Simulation summary

rutile titania (P4<sub>2</sub>/mnm, tetragonal)
functional: DFT (PBE)
formation energy: -3.00 eV per atom
lab value: formation enthalpy -3.151 eV/atom (rutile, 298 K)

zinc-blende aluminium phosphide (F-43m, cubic)
functional: AM05
bulk modulus: 85 GPa
lab value: bulk modulus 95 GPa

HgZnPI (Pmm2, orthorhombic), -2% (001) biaxial strain
functional: DFT-LDA
volume: 26.6 Å³ per atom

GeSi<sub>5</sub>C<sub>6</sub> (P3m1, trigonal)
functional: GFN1-xTB (tight binding)
mean electron effective mass: 0.69 electron masses

Na2CO3 (C2/m), +1% uniaxial strain along [001]
functional: DFT (PBEsol)
longest distance from C to its first shell of neighbours: 1.297 Å
mean transverse strain: -0.184 %

molybdenum disulphide (MoS<sub>2</sub>), 2D sheet
functional: PET-MAD-S 1.6 (machine-learned potential)
formation energy: -0.99 eV per atom

ScInAl<sub>2</sub>O<sub>6</sub> (R3, rhombohedral), uniaxially strained by -3% along [0001]
functional: DFT (PBE)
lattice constant a: 5.182 Å
lattice constant c: 13.03 Å
density: 5.092 g/cm³
mean distance to the nearest neighbour: 1.936 Å
shortest distance from Al to its first shell of neighbours: 1.890 Å
longest distance from Al to its first shell of neighbours: 1.987 Å

Sc<sub>2</sub>Ru<sub>3</sub>Pd<sub>3</sub>C<sub>2</sub> (P-4m2, tetragonal)
functional: PET-OMat-S (machine-learned potential)
elastic constant C44: 23.55 GPa
Poisson's ratio (Hill average): 0.378
longitudinal speed of sound in a polycrystal: 5.455 km/s
transverse speed of sound in a polycrystal: 2.415 km/s
elastic Debye temperature: 336.2 K

Bi<sub>5</sub>SbSeTe<sub>8</sub>, 2D sheet, strained +1% along both in-plane axes
functional: HSE06@PBE
calculated band gap: 1.06 eV

In<sub>2</sub>BiF (P4/nmm, tetragonal), ε<sub>biax</sub> = -2.4% in the (001) plane, all other strains zero
functional: PBE+D3
density of states within about 0.2 eV of the Fermi level: 0.263 states/eV per atom

ordered AlP<sub>0.6</sub>As<sub>0.4</sub> (R3m, rhombohedral)
functional: PET-OMat-S (machine-learned potential)
lowest optical phonon at the zone centre (negative if imaginary): 55.54 cm⁻¹

hexagonal Ge2Sb2Te5 (P-3m1)
functional: rev-vdW-DF2
density: 6.296 g/cm³
mean distance to the nearest neighbour: 3.002 Å
lattice constant a: 4.275 Å
lattice constant c: 17.11 Å
mean distance from the Sb site to its 6 nearest neighbours: 3.103 Å
lab value: density 6.35 g/cm³ (trigonal, single crystal, X-ray density), a = 4.2, c = 17.2 Å (stable trigonal, electron diffraction)

AgCuO<sub>4</sub> (Amm2, orthorhombic)
functional: PBE+rVV10L
remark: doubtful: it includes the strain energy of another functional's geometry
formation energy: 0.12 eV per atom

ordered In<sub>0.75</sub>Ga<sub>0.25</sub>Se (P3m1, trigonal), -1% (0001) biaxial strain
functional: PBE+D3(BJ)
lowest optical phonon at the zone centre (negative if imaginary): 17.71 cm⁻¹

alpha-quartz beryllium fluoride (P3<sub>1</sub>21, trigonal), -0.75% (0001) biaxial strain
functional: DFT (PBEsol)
lowest optical phonon at the zone centre (negative if imaginary): 91.36 cm⁻¹
mean electronic relative permittivity: 1.843
long-wavelength refractive index (mean over directions): 1.358
birefringence (extraordinary less ordinary index): 0.004
lab value: unstrained BeF2 (phase not stated): refractive index 1.328 (at 589 nm)

Zn2SnGeO6 (R3), +3% uniaxial strain along [0001], other dimensions held
functional: DFT (PBEsol)
calculated smallest direct gap: 1.085 eV

Ru (Im-3m)
functional: LDA (VWN)
density of states within about 0.2 eV of the Fermi level: 1.897 states/eV per atom
mean Fermi velocity: 3.790 10⁵ m/s

AlB<sub>3</sub>N<sub>2</sub>Sb<sub>2</sub> (R3m, rhombohedral)
functional: DFT (PBEsol)
volume: 13.1 Å³ per atom

NbWMo<sub>2</sub>S<sub>8</sub> (Pmm2, orthorhombic)
functional: rev-vdW-DF2
volume: 18.1 Å³ per atom

PbTiO3 (R3m)
functional: DFT-LDA
volume: 12.0 Å³ per atom
lab value: PbTiO3 (P4mm): volume 12.63 Å³/atom (diffraction)

CuSbS2 (C2/c)
functional: DFT (PBE)
remark: doubtful
hole mass (harmonic mean over directions): 0.935 m_e

PbSiN2 (P-6m2)
functional: DFT (PBEsol)
density of states within about 0.2 eV of the Fermi level: 0.594 states/eV per atom
mean Fermi velocity: 4.451 10⁵ m/s

ordered Cd<sub>0.5</sub>Zn<sub>0.5</sub>Se (P6<sub>3</sub>mc, hexagonal), -1.5% (0001) biaxial strain
functional: DFT (PBEsol)
mean electron effective mass: 0.07 electron masses

tungsten disulphide (WS<sub>2</sub>) (P6<sub>3</sub>/mmc, hexagonal), +3% (0001) biaxial strain
functional: PBE+D3(BJ)
calculated band gap: 0.65 eV
lab value: unstrained WS2 (P63/mmc): band gap 1.49 eV (scanning tunnelling spectroscopy)